Computed values

Q: What does r2SCAN+rVV10 give for Ga10 Se13 in R3, rhombohedral?
A: The shear modulus is 17 GPa and the Young's modulus is 42 GPa.

Q: What does r²SCAN give for Ag9 Ru15 Sc10 Si1 Zr10 in I4, tetragonal?
A: The energy of formation is -0.57 eV per atom.

Q: What does PBEsol give for Au3 Cu1 Na1 Si4 Y3 in P6₃/mmc, hexagonal?
A: The energy of formation is -0.65 eV per atom.

Task: estimate the an optimally tuned hybrid (PBE-based) result for Au2 Ba1 S4 Sn1 in C222₁, orthorhombic.
Answer: tuned share of exact exchange at short range 27.4 % and spread of the Wannier function that it's tuned on 2.53 Å²

Q: What does PET-MAD corrected by r2SCAN+rVV10, by classical dynamics give for Ag4 Hf3 S8 in P4₃32, cubic (element: Ag, temperature: 600, vacancies: 0)?
A: The log tracer diffusion coefficient of Ag (or its upper limit) at 600 K in the perfect crystal is -5.32 log₁₀ of cm²/s, the log10 of Ag's ionic conductivity (or its upper limit) at 600 K in the perfect crystal, in dynamics under a potential corrected by DFT is -0.51 S/cm and the activation energy of Ag's diffusion in the perfect crystal, in dynamics under a potential corrected by DFT is 0.25 eV.

Task: estimate the HSE06 result for Ag1 Al2 Li1 S4 in I4̄, tetragonal.
Answer: calculated band gap 3.91 eV

Q: What does r2SCAN+rVV10 give for the (001) surface of Cu2MgSnS4 in I-42m (remark: may be polar)?
A: The surface energy is 1.25 J/m².

Q: What does r2SCAN+rVV10 give for the (0 0 1) Cu1 Rb1 Te2 Zn1 surface in I4̄m2, tetragonal (remark: the crystal distorts in a learned potential)?
A: The semilocal ionisation energy is 1.76 eV and the semilocal electron affinity is 0.48 eV.

Task: estimate the r2SCAN+rVV10 result for Ba1 N4 Pa1 Re1 in P4/nmm, tetragonal.
Answer: volume 14.4 Å³ per atom

Q: What does HSE06 give for Ag1 Au2 O6 Sc3 in C2/m, monoclinic?
A: The calculated least direct gap is 3.29 eV and the calculated band gap with spin-orbit coupling is 3.00 eV.

When TeO3 (R-3c) is measured, the band gap is 3.25 eV (VF3-type rhombohedral (phase I, beta-TeO3), powder) and the density is 5.07 g/cm³.
Q: What does r2SCANh give for TeO3 in R-3c?
A: The calculated least direct gap is 2.91 eV, the calculated band gap with spin-orbit coupling is 2.91 eV, the density is 6.40 g/cm³ and the energy above competing phases is -55 meV/atom.

Task: estimate the r2SCAN+rVV10 result for Hg2 K2 Mg1 S4 in Ibam, orthorhombic.
Answer: density 4.59 g/cm³, energy above competing phases 3 meV/atom and cohesive energy 2.94 eV/atom

Task: estimate the HSEsol result for Ga1 Mg3 Te12 Zn8 in P1, triclinic.
Answer: calculated band gap with spin-orbit coupling 1.30 eV, density 5.18 g/cm³ and energy above competing phases 49 meV/atom

Task: estimate the HSE06 result for Ca3AlP3 in P63/m.
Answer: calculated band gap 2.00 eV

Q: What does r2SCANh give for GdIn31O48 in R-3?
A: The density is 7.13 g/cm³ and the energy above competing phases is 7 meV/atom.

Task: estimate the HSE06 result for Hg1 Mg2 Te3 in Cc, monoclinic.
Answer: calculated least direct gap 2.07 eV and calculated band gap with spin-orbit coupling 1.79 eV

Experimentally, LiF (Fm-3m) has a density of 2.638 g/cm³ (single crystal, 298 K) and a cohesive energy of 854.33 kJ/mol (298 K).
Task: estimate the r²SCAN result for LiF (lithium fluoride) in P6₃/mmc, hexagonal.
Answer: density 2.70 g/cm³, energy above competing phases 23 meV/atom and cohesive energy 4.38 eV/atom

Task: estimate the r²SCAN result for Ag5 Ba6 Te9 in Cm, monoclinic.
Answer: net moment 0.00 μB per atom

Q: What does LDA give for the (0 4 1) facet of ScGe₂ (scandium digermanide) in Cmcm, orthorhombic?
A: The surface energy is 1.46 J/m².

Q: What does HSE06 give for Ce4 O9 Sr3 in C2/m, monoclinic?
A: The calculated least direct gap is 2.17 eV.

Task: estimate the r²SCAN result for NaAgAl₂(CO₃)₂(OH)₄ in C2/m, monoclinic.
Answer: bulk modulus 64 GPa

Q: What does HSE06 give for As14 Be13 Mg1 Sr7 in P3, trigonal?
A: The calculated band gap is 1.21 eV.

Task: estimate the r²SCAN result for the (210) surface of TiW2Au in P42/mmc.
Answer: work function 4.42 eV

Task: estimate the r2SCAN+rVV10 result for O6 Pb1 Si2 in P3̄1m, trigonal.
Answer: shear modulus 130 GPa and Young's modulus 326 GPa